Calculated properties

When Rb2CuAuCl6 (I4/mmm) is calculated with r²SCAN+D3, the heat of formation is -1.34 eV/atom.

We ran r²SCAN+U+rVV10 on Ca2VO4 (Cmce) and found that its heat of formation is -3.05 eV/atom.

We ran PBE0 on ferruccite (NaBF4) (Cmcm) and found that its heat of formation is -3.10 eV/atom. Experimentally, it has a formation enthalpy of -1845 kJ/mol (298 K, Kubaschewski's thermochemical tables).

When BiTeF (P3m1) is calculated with r²SCAN+rVV10, the heat of formation is -1.24 eV/atom.

When Cs3Cr2Br2Cl7 (Cm) is calculated with r²SCAN+U, the heat of formation is -1.77 eV/atom.

We ran DFT (r2SCAN) on Ni2SnSeS3 (Amm2) and found that its heat of formation is -0.41 eV/atom.

We ran DFT (r2SCAN) on Cs5Rb2Ni2F11 (I4mm) and found that its heat of formation is -2.74 eV/atom.

We ran HSEsol on Cd2ICl3 (P-3m1) and found that its heat of formation is -1.10 eV/atom.